According to hybrid DFT (HSE06), Na2PbGeSe4 (Cm) has a calculated widest gap near the Fermi level of 2.172 eV and a calculated gap between filled and empty levels of 2.172 eV.

At the DD-RSH-CAM level, substitutional Fe on the Pd site in tetragonal PbPdF4 (I4/mcm) (substituted fraction x = 1/4) (remark: doubtful) shows a calculated widest gap near the Fermi level of 4.618 eV.

At the hybrid DFT (HSE06) level, TaCoCuAl (F-43m) shows a calculated widest gap near the Fermi level of 0.459 eV and a calculated gap between filled and empty levels of 0.459 eV.

According to WC, substitutional Sr on the K site in tetragonal K2MgSnTe4 (I-42m) (substituted fraction x = 1/8) (remark: doubtful) has a calculated widest gap near the Fermi level of 0.743 eV.

At the hybrid DFT (HSE06) level, substitutional Cr on the Cu site in stannite copper cadmium tin selenide (I-42m) (substituted fraction x = 1/10) shows a calculated widest gap near the Fermi level of 0.329 eV, a calculated gap between filled and empty levels of 0.170 eV, a net spin moment of the cell of 5 μB and a largest spin moment on one atom of 4.118 μB. Experimentally, undoped Cu2CdSnSe4 (I-42m) has a band gap of 0.96 eV.

At the DFT (r2SCAN) level, triclinic MgPbSe2 (P-1) shows a calculated widest gap near the Fermi level of 1.075 eV and a calculated gap between filled and empty levels of 1.075 eV.

At the DFT (r2SCAN) level, monoclinic Cs6Tl3Ti3Br16Cl2 (Cm) (dopant pair: middle) shows a calculated widest gap near the Fermi level of 1.337 eV and a calculated gap between filled and empty levels of 0.700 eV.

According to hybrid DFT (HSE06), substitutional Cs on the Tl site (4-fold site) in monoclinic Tl4ZrS4 (C2/m) (substituted fraction x = 1/12) has a calculated widest gap near the Fermi level of 1.951 eV and a calculated gap between filled and empty levels of 1.951 eV.

According to hybrid DFT (HSE06), substitutional Cl on the S site (site 2 of 2) in orthorhombic silver aluminum disulfide (Pna2_1) (substituted fraction x = 1/16) has a calculated widest gap near the Fermi level of 3.074 eV and a calculated gap between filled and empty levels of 0.000 eV. Experimentally, undoped AgAlS2 (chalcopyrite, I-42d) has a band gap of 3.13 eV.

According to DFT-PBEsol, substitutional Se on the Si site in magnesium metasilicate post-perovskite (Cmcm) (doped with 8.33% selenium) has a calculated widest gap near the Fermi level of 3.108 eV and a calculated gap between filled and empty levels of 3.108 eV. Experimentally, undoped MgSiO3 (enstatite, Pbca) has a band gap of 8.8 eV (300 K, normal-incidence specular reflectance).

According to r²SCANh, a neutral O-site vacancy in cubic Ba2ScRuO6 (Fm-3m) (30 atoms/cell) (remark: not the ground state) has a calculated widest gap near the Fermi level of 0.747 eV, a calculated gap between filled and empty levels of 0.000 eV, a net spin moment of the cell of 9 μB and a largest spin moment on one atom of 2.041 μB.

According to hybrid DFT (HSE06), rhombohedral LiLuS2 (R-3m) has a calculated widest gap near the Fermi level of 2.983 eV and a calculated gap between filled and empty levels of 2.983 eV.

According to DD-RSH-CAM, substitutional Zn on the Ga site in rhombohedral GaAl3BAs5 (R3m) (substituted fraction x = 1/4) has a calculated widest gap near the Fermi level of 0.359 eV and a calculated gap between filled and empty levels of 0.000 eV.

According to hybrid DFT (HSE06), Cl substituting for Te (site 1 of 3) in Ag2SnTe3 (Fdd2) (1 in 12) has a calculated widest gap near the Fermi level of 0.576 eV and a calculated gap between filled and empty levels of 0.000 eV. Measurements on undoped Ag2SnTe3 (phase not stated) find a band gap of 0.08 eV (thermal gap, transport).

According to GW (G₀W₀@r²SCAN), substitutional Ni on the Ga site (site 2 of 2) in monoclinic CdGa4O7 (C2/c) (substituted fraction x = 1/8) has a calculated widest gap near the Fermi level of 3.295 eV and a calculated gap between filled and empty levels of 3.295 eV.

At the DFT-PBEsol level, substitutional Hf on the W site in tetragonal tungstic oxide (P4/nmm) (doped with 25% hafnium) (remark: doubtful: the cell isn't fully relaxed) shows a calculated widest gap near the Fermi level of 1.706 eV and a calculated gap between filled and empty levels of 0.000 eV. In the lab, undoped WO3 (P21/c) shows a band gap of 2.6 eV (bulk).